First-principles data

Compound & Symmetry & Theory & Mean atomic volume [A^3/atom] & expt. \\
\hline
Co$_{2}$La & I4$_{1}$/amd & r2SCAN & 19 & - \\
LaO$_{12}$Ti$_{6}$ & C2/m & HSE06 & 12 & - \\
Hf$_{3}$Li$_{5}$Te$_{14}$Ti$_{4}$ & P$\bar{3}$m1 & r2SCAN & 26 & - \\
CoCr$_{5}$Ga$_{3}$ & P4/nmm & r2SCAN & 13 & - \\
cesium iodate & P2$_{1}$/m & r2SCANh & 24 & CsIO3 (R3m): volume = 20.37 Å³/atom (296 K, diffraction) \\
GaN$_{2}$Zn & P3m1 & r2SCAN & 12 & - \\
NTe$_{3}$Y$_{3}$ & Imm2 & r2SCAN+rVV10 & 31 & - \\
AuInMgSe$_{2}$ & I4/mmm & r2SCAN+rVV10 & 21 & - \\
Br$_{8}$Gd$_{4}$H$_{3}$Na & Pm & r2SCAN & 25 & - \\
NdCu3Fe4O12 & Im-3 & r2SCAN+U & 10 & volume = 10.06 Å³/atom (100 K, diffraction) \\
Ba$_{2}$Sc$_{2}$Te$_{5}$ & Pnma & r2SCAN & 35 & - \\
Co$_{2}$GeO$_{6}$Sr & Ama2 & r2SCAN+U & 12 & - \\
CoNiTe$_{3}$ & P312 & r2SCAN+rVV10 & 21 & - \\
RhTaMoO7 & P21 & r2SCAN+rVV10 & 11 & - \\
FeLa$_{2}$Te$_{4}$ & Immm & r2SCAN+rVV10 & 29 & - \\
Al4SiC2 & Fd-3m & r2SCAN & 14 & - \\